First-principles data

HSEsol gives ZnInGaS₄ (P3m1, no. 156) a V/N of 21 Å3/atom.

r²SCAN predicts that Cs₂Hg₃Sn₂ (I2₁3, no. 199) has a V/N of 43 Å3/atom.

r²SCAN+D4 predicts that NHCl4 (P-1) has a V/N of 23 Å3/atom.

r²SCAN gives LaB₂N₃ (P6/mmm, no. 191) a V/N of 11 Å3/atom.

r²SCAN predicts that RbO₃ (rubidium ozonide) (Amm2, no. 38) has a V/N of 19 Å3/atom.

r²SCAN+U gives K₂NiPdF₆ (P4/m, no. 83) a V/N of 14 Å3/atom.

r²SCAN+U gives Ni₂PdCl₆ (C2/m, no. 12) a V/N of 22 Å3/atom.

In the lab, NaBr (Fm-3m) shows a volume of 26.65 Å³/atom (305 K, diffraction). r²SCAN0 gives NaCl-type sodium bromide a V/N of 26 Å3/atom.

r²SCAN+rVV10 gives CsFeSe₂ (I-42d, no. 122) a V/N of 32 Å3/atom.

rev-vdW-DF2 predicts that BiSbSi₂Se₆ (R3, no. 146) has a V/N of 27 Å3/atom.

HSEsol gives CsRbS (P63/mmc) a V/N of 35 Å3/atom.

r²SCAN predicts that LiTiN₂ (I-42d, no. 122) has a V/N of 13 Å3/atom.

r²SCAN+rVV10 gives CsCuCl₂ (Pa-3, no. 205) a V/N of 36 Å3/atom.

PBE predicts that CeRu5Al4 (C2/m) has a V/N of 15 Å3/atom.

Experimentally, MnRhGe (Ima2) has a volume of 14.71 Å³/atom (diffraction). r²SCAN predicts that MnRhGe (Pnma, no. 62) has a V/N of 15 Å3/atom.

PBE predicts that CsKPd (P-62m, no. 189) has a V/N of 41 Å3/atom.

When LiCl (Fm-3m) is measured, the volume is 17.00 Å³/atom (diffraction). r²SCAN0 predicts that LiCl (lithium chloride) (P6₃mc, no. 186) has a V/N of 20 Å3/atom.

r²SCAN predicts that CuPN₂ (R-3m, no. 166) has a V/N of 9 Å3/atom.

r²SCAN predicts that Ac₄BiO₄Br (C2/m, no. 12) has a V/N of 25 Å3/atom.

r²SCAN gives Mn₂FeIr₅B₂ (P4/mbm, no. 127) a V/N of 13 Å3/atom.

PBE predicts that MnBe (Pm-3m) has a V/N of 10 Å3/atom.

r²SCAN predicts that NaAlSn₂S₆ (I-42d, no. 122) has a V/N of 27 Å3/atom.

r²SCAN+rVV10 predicts that PbF₃ (R-3, no. 148) has a V/N of 17 Å3/atom.

r²SCAN predicts that W₁₅Pd₃In₂ (P4/mmm, no. 123) has a V/N of 16 Å3/atom.